Simulation summary

- CuBC4N4 in P-43m, Ga substituting for C, 1 in 16: GGA-PBEsol calculated largest energy gap near the Fermi level 1.892 eV, calculated HOMO-LUMO energy gap ΔE_HL 0.508 eV
- K2H2MnOF5 in P21/m: HSE (remark: not the ground state) calculated largest energy gap near the Fermi level 3.281 eV, calculated HOMO-LUMO energy gap ΔE_HL 3.281 eV, largest atomic spin magnetic moment 3.466 Bohr magnetons
- Pb4Hf3TiO12 in Pm: HSE calculated largest energy gap near the Fermi level 3.936 eV, calculated HOMO-LUMO energy gap ΔE_HL 3.936 eV
- HgZnSTe in P2, As-for-Te substitution (next to 1 Hg and 3 Zn), 1 out of 6: HSE06+D3(BJ) calculated largest energy gap near the Fermi level 1.112 eV, calculated HOMO-LUMO energy gap ΔE_HL 0.000 eV
- Ga8PAs7 in Fmm2, neutral antisite P on the As sublattice (site 1 of 3), 32-site supercell: GGA-PBEsol calculated largest energy gap near the Fermi level 0.607 eV, calculated HOMO-LUMO energy gap ΔE_HL 0.607 eV
- thortveitite-type indium disilicate, W-for-Si substitution, with 16.7% tungsten: DD-RSH-CAM calculated largest energy gap near the Fermi level 3.744 eV, calculated HOMO-LUMO energy gap ΔE_HL 2.066 eV, total magnetization of the cell 2 Bohr magnetons, largest atomic spin magnetic moment 0.956 Bohr magnetons
- HgGa2S2Se2 in P1, Cd substituting for Hg, 1 in 5: DFT-LDA calculated largest energy gap near the Fermi level 1.157 eV, calculated HOMO-LUMO energy gap ΔE_HL 1.157 eV
- MgCdS2 in P-4m2, neutral S vacancy, 32-site supercell: GW (G0W0 from HSE06) calculated largest energy gap near the Fermi level 3.692 eV, calculated HOMO-LUMO energy gap ΔE_HL 3.692 eV
- SrCa2N2 in P-3m1, P-for-N substitution, 1 out of 12: GGA-PBEsol calculated largest energy gap near the Fermi level 1.597 eV, calculated HOMO-LUMO energy gap ΔE_HL 1.597 eV
- c-Zr3N4 in I-43d, Mn substituting for Zr, 1 in 12: DD-r²SCANH (remark: doubtful: the moment doesn't fit the electron count, so bands are partly filled on this k-mesh) calculated largest energy gap near the Fermi level 0.380 eV, calculated HOMO-LUMO energy gap ΔE_HL 0.000 eV, total magnetization of the cell 3.75 Bohr magnetons, largest atomic spin magnetic moment 3.748 Bohr magnetons [experimental value: undoped Zr3N4 (cubic (c-Zr3N4), I-43d): band gap 1.6 eV]
- zinc metastannate (ZnSnO3) in Pnc2, neutral O vacancy (site 4 of 4), 40-site supercell: GGA-PBEsol calculated largest energy gap near the Fermi level 1.283 eV, calculated HOMO-LUMO energy gap ΔE_HL 1.283 eV [experimental value: undoped ZnSnO3 (R-3): optical gap 3.7 eV (at an unstated temperature, by optical absorption)]
- cubic antiperovskite Sr3NBi, P-for-N substitution, 1 out of 7: BEEF-vdW calculated largest energy gap near the Fermi level 0.348 eV, calculated HOMO-LUMO energy gap ΔE_HL 0.348 eV [experimental value: undoped Sr3NBi (Pm-3m): band gap 0.89 eV (powder, diffuse reflectance)]
- Ga3Al4N7 in R-3m, Zn-for-Al substitution (site 2 of 2), with 25% zinc: GGA-PBEsol calculated largest energy gap near the Fermi level 1.881 eV, calculated HOMO-LUMO energy gap ΔE_HL 0.000 eV
- CdZn7S6Te2 in P3m1, neutral S vacancy (site 3 of 6), 48-site supercell: HSE calculated largest energy gap near the Fermi level 1.308 eV, calculated HOMO-LUMO energy gap ΔE_HL 1.308 eV
- Cu2SiSe3 in Cmc21: GGA-PBEsol calculated largest energy gap near the Fermi level 0.517 eV, calculated HOMO-LUMO energy gap ΔE_HL 0.517 eV
- Sc3In2AlN6 in P-3m1, O-for-N substitution (site 3 of 3), 1 out of 18: rSCAN calculated largest energy gap near the Fermi level 1.941 eV, calculated HOMO-LUMO energy gap ΔE_HL 0.000 eV
- SnGeSeTe in Pm: HSE calculated largest energy gap near the Fermi level 0.314 eV, calculated HOMO-LUMO energy gap ΔE_HL 0.314 eV
- HgZn5S3Se3 in Pmm2, neutral Se vacancy (site 1 of 3), 24-atom cell: GW (G0W0 from PBEsol) calculated largest energy gap near the Fermi level 2.471 eV, calculated HOMO-LUMO energy gap ΔE_HL 2.471 eV
- Ca2VN3 in Cmc21, Ta-for-vanadium substitution, 1 out of 6: HSE calculated largest energy gap near the Fermi level 3.124 eV, calculated HOMO-LUMO energy gap ΔE_HL 3.124 eV
- vanadium monoselenide (VSe) in Cmcm: r²SCAN calculated largest energy gap near the Fermi level 1.131 eV, calculated HOMO-LUMO energy gap ΔE_HL 1.131 eV
- sodium tricyanomethanide (NaC4N3) in P-1, B-for-C substitution (site 2 of 4), with 6.25% boron: DD-r²SCANH calculated largest energy gap near the Fermi level 3.633 eV, calculated HOMO-LUMO energy gap ΔE_HL 3.409 eV, total magnetization of the cell 1 Bohr magnetons, largest atomic spin magnetic moment 0.434 Bohr magnetons
- Y6ScAlN8 in R-3m: HSE calculated largest energy gap near the Fermi level 1.134 eV, calculated HOMO-LUMO energy gap ΔE_HL 1.134 eV
- NaSc2BiO6 in R3: GGA-PBEsol calculated largest energy gap near the Fermi level 2.561 eV, calculated HOMO-LUMO energy gap ΔE_HL 1.778 eV
- α-zinc orthovanadate, Cu-for-vanadium substitution, 1 out of 4: HSE (remark: doubtful: the cell isn't fully relaxed) calculated largest energy gap near the Fermi level 1.840 eV, calculated HOMO-LUMO energy gap ΔE_HL 1.840 eV, total magnetization of the cell 4 Bohr magnetons, largest atomic spin magnetic moment 0.963 Bohr magnetons [experimental value: undoped Zn3V2O8 (Cmce): band gap 2.96 eV (powder, UV-vis absorption edge with integrating sphere)]